Simulation summary

Q: What does hybrid DFT (HSE06) give for InSc2CSn (P4/mmm) (on the lattice of AgSc2CSn)?
A: The calculated band gap is 0.00 eV.

Q: What does DD-r²SCANH give for Zr2SOH2Br2 (Pm, No. 6)?
A: The calculated minimum direct energy gap is 3.934 eV and the median photon energy hν for optical transitions is 7.173 eV.

Q: What does DFT-PBEsol give for Rb2Na3Br5 (C2/m)?
A: The mean atomic volume is 31.9 Å³/atom.

Task: estimate the PET-OMat-S (machine-learned potential) result for RuAu7 (Fm-3m).
Answer: formation enthalpy 0.20 eV/atom

Q: What does DFT (r2SCAN) give for intermetallic IrCu2Al4 (Cmmm, No. 65) (at p = 1.5 GPa)?
A: The lattice parameter a is 6.064 Å, the unit-cell parameter b is 8.065 Å, the unit-cell parameter c is 4.062 Å, the mass per unit volume is 7.143 g cm⁻³, the average nearest-neighbour interatomic distance is 2.519 Å and the shortest Cu–neighbor distance in the first coordination shell is 2.516 Å.

Q: What does DFT (r2SCAN) give for YIrInGa4 (P4/mmm) (remark: doubtful: it includes the strain energy of another functional's geometry)?
A: The formation enthalpy is -0.59 eV/atom.

Task: estimate the SG4 result for BaSrSc4O8 (barium strontium scandium oxide) (P-31m, No. 162).
Answer: frequency of the lowest Γ-point optical mode (negative values denote imaginary frequencies) -60.89 cm⁻¹

Q: What does AM05 give for SrCaN4 (C2) (remark: doubtful: it includes the strain energy of another functional's geometry)?
A: The formation enthalpy is -0.53 eV/atom.

Q: What does hybrid DFT (HSE06) give for W2MoVTe8 (tungsten molybdenum vanadium telluride) (P3m1, No. 156) (-1.5% biaxial strain parallel to (0001))?
A: The maximum local spin moment is 1.394 μ_B.

Task: estimate the DFT-PBEsol result for palladium silicide (P6_3/mmc, No. 194).
Answer: mean atomic volume 13.9 Å³/atom
When Pd2Si (P-62m) is measured, the volume is 13.94 Å³/atom (diffraction).

Task: estimate the hybrid DFT (HSE06) result for Sn2Zr2O (tin zirconium oxide) (P4/mmm, No. 123).
Answer: calculated band gap 0.00 eV

Q: What does rVV10 give for C6H16O14 (P-1, No. 2) (at p = 8 GPa)?
A: The mean atomic volume is 6.3 Å³/atom.
In experiments on C6H16O14 (P-1) at ambient pressure, the volume is 7.50 Å³/atom (295 K, diffraction).

Task: estimate the SevenNet-0 (machine-learned potential) result for Zr3HfSb2As2 (P-6m2, No. 187).
Answer: C44 53.57 GPa, Poisson's ratio from the Hill-averaged bulk and shear moduli 0.377, aggregate compressional wave velocity V_P 4.065 km/s, speed of sound (shear waves, polycrystal) 1.805 km/s and θ_D from the mean sound velocity 215.2 K

Q: What does DFT (r2SCAN) give for CdHg3S4 (R3m) (-2.4% uniaxial strain along [11-20])?
A: The mean atomic volume is 25.8 Å³/atom.

Task: estimate the r²SCAN+D3(BJ) result for C10H6Te2 (P-1, No. 2) (-3.6% biaxial strain parallel to (001)).
Answer: electron effective mass 1.42 m_0

Task: estimate the DFT (LDA) result for Y6IrO12 (R-3).
Answer: calculated band gap 0.30 eV